We ran r²SCAN on K$_{2}$PbCr$_{2}$O$_{8}$ (#166) and found that its volume per atom is 15 A^3/atom.
When NaCaZr$_{2}$F$_{11}$ (#8) is calculated with r²SCAN, the volume per atom is 16 A^3/atom.
We ran GGA-PBE on lanthanum monoarsenide (#63) and found that its volume per atom is 28 A^3/atom. As measured, LaAs (Fm-3m) has a volume of 28.72 Å³/atom (diffraction).
We ran r²SCAN on thallous hexafluorophosphate (#225) and found that its volume per atom is 22 A^3/atom. In experiments on TlPF6 (Pa-3), the volume is 15.64 Å³/atom (diffraction).
We ran r²SCAN+U on Zn$_{2}$NiAl$_{3}$O$_{8}$ (#160) and found that its volume per atom is 10 A^3/atom.
We ran r²SCAN+D4 on SeOBr2 (P21) and found that its volume per atom is 28 A^3/atom.
We ran GGA-PBE on CaSe$_{2}$ (#58) and found that its volume per atom is 30 A^3/atom.
When CaMg$_{2}$GaN$_{3}$ (#186) is calculated with r²SCAN, the volume per atom is 13 A^3/atom.
When Na$_{5}$NiS$_{4}$ (#121) is calculated with BEEF-vdW, the volume per atom is 24 A^3/atom.
We ran r²SCAN+rVV10 on Hg$_{3}$IBr$_{5}$ (#9) and found that its volume per atom is 33 A^3/atom.
We ran r²SCAN on rock-salt CaTe (Fm-3m) (no spin) and found that its volume per atom is 32 A^3/atom. Experiment gives CaTe (Fm-3m) a volume of 31.93 Å³/atom (diffraction).
We ran GGA-PBE on AgAuI$_{4}$ (#13) and found that its volume per atom is 44 A^3/atom.
When NaTiVO$_{4}$ (#11) is calculated with r²SCAN, the volume per atom is 12 A^3/atom.
We ran r²SCAN+rVV10 on CsMg$_{3}$HgBi$_{3}$ (#25) and found that its volume per atom is 33 A^3/atom.
When tetradymite-type Sb$_{2}$Te$_{2}$Se is calculated with GGA-PBE, the volume per atom is 33 A^3/atom. Experiment gives it a volume of 30.32 Å³/atom (302 K, diffraction).
We ran r²SCAN on MnCoGa$_{2}$ (#164) and found that its volume per atom is 14 A^3/atom. As measured, MnCoGa2 (Fm-3m) has a volume of 12.47 Å³/atom (diffraction).
We ran GGA-PBEsol on Zn$_{5}$Te$_{4}$S (#119) and found that its volume per atom is 26 A^3/atom.
When Sc$_{3}$HgN (#221) is calculated with r²SCAN, the volume per atom is 17 A^3/atom.
When Ti$_{2}$Co$_{2}$Si (#71) is calculated with r²SCAN, the volume per atom is 13 A^3/atom.
We ran r²SCAN+U on Cs$_{2}$Co$_{2}$O$_{5}$ (#66) and found that its volume per atom is 20 A^3/atom.
We ran r²SCAN on PrMn$_{2}$Sb$_{3}$O$_{12}$ (#3) and found that its volume per atom is 13 A^3/atom.
We ran r²SCAN on BaRh$_{3}$Pb$_{2}$ (#191) and found that its volume per atom is 23 A^3/atom.
We ran r²SCAN on Hg$_{2}$Pt$_{3}$O$_{8}$ (#12) and found that its volume per atom is 13 A^3/atom.
When NaPdCrF$_{6}$ (#102) is calculated with r²SCAN+U, the volume per atom is 13 A^3/atom.
We ran r²SCAN on LaThAl$_{2}$ (#119) and found that its volume per atom is 28 A^3/atom.
We ran r²SCAN on TaMnGe (#189) and found that its volume per atom is 15 A^3/atom.
We ran GGA-PBE on Ag2Mg3S4 (I222) and found that its volume per atom is 24 A^3/atom.
When Cd5(BO3)3F (Cm) is calculated with r²SCAN, the volume per atom is 12 A^3/atom. As measured, it has a volume of 12.13 Å³/atom (293 K, diffraction).
We ran r²SCAN on Y$_{2}$RuGa$_{3}$ (#166) and found that its volume per atom is 19 A^3/atom.
We ran GGA-PBE on BaGdCuTe$_{3}$ (#63) and found that its volume per atom is 32 A^3/atom.
We ran r²SCAN+rVV10 on copper(II) hydroxyfluoride (#19) and found that its volume per atom is 8 A^3/atom. As measured, Cu(OH)F (P21/c) has a volume of 9.87 Å³/atom (diffraction).
When RbScBr$_{3}$ (#194) is calculated with r²SCAN, the volume per atom is 32 A^3/atom.